According to DFT (PBEsol), Al$_{6}$MoO$_{12}$ (aluminum molybdenum oxide) in R-3 ([11-20]–[1-100] shear strain: +1.12%) has an elastic strain energy of 0.436 meV/atom and a tangential stress of 1.386 GPa.
At the DFT (PBE) level, LiMnS2 in R-3m (-1.5% biaxial strain in the (10-10) plane) (remark: not the ground state) shows an atomic volume of 15.9 Å3/atom.
At the PBE+SOC level, a sheet of GeO$_{2}$ shows a VBM depth below vacuum of 8.41 eV.
According to DFT (PBE), PtAuIn2Ge2 in R-3m (+0.8% uniaxial strain along [11-20]) has a near-Fermi-level density of states (DOS, window half-width ≈ 0.2 eV) of 0.399 states/eV per atom, an elastic strain energy of 0.148 meV/atom and a longitudinal stress in uniaxial tension (+) or compression (−) of 0.286 GPa.
At the PET-OMat-S (machine-learned potential) level, W2Co3Ni3 in Pmmm shows a shear modulus (VRH average) of 100.7 GPa and a VRH Young's modulus of 266.1 GPa.
At the DFT (PBE) level, TiNbO$_{4}$ (titanium niobium oxide) in P2$_{1}$ shows a magnetic moment of 0.13 μB per atom.
According to PET-OMat-S (machine-learned potential), CoNi$_{3}$B$_{2}$ (cobalt nickel boride) in Fmm2 (-2% axial strain in the [001] direction) has an atomic volume of 8.6 Å3/atom.
At the rigid-ion Morse (force field) level, BaSrTi2O6 in Fm-3m shows a bulk modulus K of 165 GPa.
At the DFT (PBEsol) level, Ni$_{3}$Cu$_{2}$Al$_{5}$ intermetallic in P4/mmm (ε = +3% along [110], all other strain components zero) shows a computed band-gap energy of 0.00 eV.
According to DFT (PBE), alpha-GaHO$_{2}$ has an atomic volume of 8.6 Å3/atom. Experimentally, GaHO2 (Pnma) has a volume of 8.22 Å³/atom (293 K, diffraction).
At the DFT (r2SCAN) level, CuCrSiO$_{4}$ in Pnma shows a largest single-site spin moment (m$_{max}$) of 3.000 μ_B.
At the DFT (PBEsol) level, zinc blende AlN (ε$_{biax}$ = -1.6% in the (001) plane) shows a density of 3.296 g/cm^3, an average nearest-neighbour interatomic distance of 1.886 Å, a min. N–1NN distance of 1.886 Å, a maximum first-shell N–neighbour separation r$_{max}$ of 1.886 Å and a lattice strain perpendicular to the (001) planes of 1.696 %. When unstrained AlN (P63mc) is measured, the density is 3.23 g/cm³ (298 K).
At the DFT (r2SCAN) level, Al$_{3}$As$_{2}$Sb in I-4m2 shows a lattice parameter along the a axis of 4.136 Å, a lattice constant c of 17.51 Å, a density of 3.910 g/cm^3, an average nearest-neighbour interatomic distance of 2.509 Å, a min. Sb–1NN distance of 2.623 Å and a maximum first-shell Sb–neighbour separation r$_{max}$ of 2.623 Å.
At the DFT (r2SCAN) level, In$_{5}$P$_{4}$As in R3m shows an atomic volume of 26.3 Å3/atom.
According to PW91, TaMoN$_{2}$ (tantalum molybdenum nitride) in P-6 has an atomic volume of 11.3 Å3/atom.
According to HSEsol, MnPTe$_{3}$ in C2/m has a largest single-site spin moment (m$_{max}$) of 4.252 μ_B.
At the WC level, Cd3MgTe2Se2 in Pm (remark: doubtful: it includes the strain energy of another functional's geometry) shows a ΔH$_{f}$ of -0.58 eV/atom.
According to DFT (r2SCAN), CuNbO3 in R-3 (remark: doubtful: it includes the strain energy of another functional's geometry) has a relative energy vs. the R-3c polymorph of 22.88 meV/atom.
At the DFT-LDA level, PbSi$_{2}$CGe$_{2}$ in P3m1 (ε$_{biax}$ = +1.6% in the (0001) plane) shows a near-Fermi-level density of states (DOS, window half-width ≈ 0.2 eV) of 0.253 states/eV per atom.
According to DFT (PBE), Mg$_{2}$HfTiO$_{6}$ (magnesium hafnium titanium oxide) in I4mm (remark: doubtful: it includes the strain energy of another functional's geometry) has a ΔH$_{f}$ of -2.74 eV/atom.
At the WC level, LuAlO3 in Imma (+3% shear strain between [100] and [010]) shows a computed minimum direct band gap of 4.523 eV.
At the DFT (r2SCAN) level, wurtzite-derived ZnSiN$_{2}$ (at 5 GPa) shows a computed band-gap energy of 4.09 eV.
According to PBE+D3(BJ), W$_{3}$VSe$_{6}$Te$_{2}$ in Pmm2 has a density of 8.905 g/cm^3, an average nearest-neighbour interatomic distance of 2.545 Å, a lattice parameter along the a axis of 3.340 Å, a lattice constant b of 12.85 Å, a lattice constant c of 5.785 Å and an average distance from the V site to its 6 nearest neighbors of 2.494 Å.
At the PBEsol+D3(BJ) level, CuAlSSe in R3m (-1.5% biaxial strain in the (11-20) plane) shows an elastic strain energy of 3.521 meV/atom and an average in-plane stress (tensile positive) of -1.785 GPa.
At the HSE06@PBE level, Ga3AlO6 in Cm shows a computed band-gap energy of 4.15 eV. Experimentally, Al0.5Ga1.5O3 (alloy, monoclinic beta, C2/m) has a band gap of 5.15 eV (film, XPS energy loss onset).
At the PET-OMat-S (machine-learned potential) level, Hf$_{3}$CN$_{2}$ in Immm shows an atomic volume of 12.0 Å3/atom.
According to DFT (PBE), Li$_{2}$SrHfGe$_{2}$ (lithium strontium hafnium germanide) in P-62m has a lattice parameter along the a axis of 6.930 Å, a lattice constant c of 8.878 Å, a density of 5.737 g/cm^3, an average nearest-neighbour interatomic distance of 2.767 Å, a min. Li–1NN distance of 2.641 Å and a maximum first-shell Li–neighbour separation r$_{max}$ of 2.836 Å.
According to DFT (PBEsol), Zn$_{2}$HfSnO$_{6}$ (zinc hafnium tin oxide) in R3 has a computed band-gap energy of 2.65 eV.
At the PET-MAD-S 1.6 (machine-learned potential) level, 3C-SiC in F-43m shows a transverse wave speed c$_{T}$ in a polycrystalline solid of 7.317 km/s and a Debye characteristic temperature from elastic data of 1100 K. In the lab, SiC (F-43m) shows a Debye temperature of 1200 K (3C, quoted as acoustic-phonon Debye temperature, approximate). In the lab, SiC (phase not stated) shows a transverse speed of sound of 7750 m/s, or 7.75 km/s (ceramic, ultrasonic pulse-echo).
At the DFT (PBE) level, Nb$_{3}$VC$_{2}$ (niobium vanadium carbide) in P3m1 ([1-100]–[11-20] shear strain: +4.5%) (remark: doubtful: the k-mesh, or the interpolation on it, may be too coarse) shows a lowest optical phonon frequency at Γ (imaginary shown as negative) of 67.32 cm-1.
At the HSE06@PBE level, SiSe$_{2}$ in P6$_{2}$22 shows a computed minimum direct band gap of 1.774 eV.
According to HSE06@PBE, Zn$_{3}$TeO$_{6}$ in R3 (ε$_{biax}$ = -1.2% in the (0001) plane) has a computed band-gap energy of 3.13 eV.